How well do first-principles methods describe shandite-type Ni3Pb2Se2 (R-3m)?

### Lattice constant a
| source | value | notes |
|---|---|---|
| DFT-PBEsol | 5.573 Å | calculated |
| expt. | 5.617 Å | diffraction |

### Volume
| source | value | notes |
|---|---|---|
| r2SCAN+rVV10 | 18.49 Å³/atom | calculated |
| DFT-r2SCAN | 18.9 Å³/atom | calculated |
| DFT (LDA) | 17.37 Å³/atom | calculated |
| PW91 | 19.43 Å³/atom | calculated |
| PET-OMAD-S (machine-learned potential) | 18.22 Å³/atom | calculated |
| DFT-PBEsol | 18.22 Å³/atom | calculated |
| MACE-MPA-0 (machine-learned potential) | 19.38 Å³/atom | calculated |
| DFT-PBE | 19.53 Å³/atom | calculated |
| expt. | 18.59 Å³/atom | diffraction |

### Lattice constant c
| source | value | notes |
|---|---|---|
| DFT-PBEsol | 14.23 Å | calculated |
| expt. | 14.286 Å | diffraction |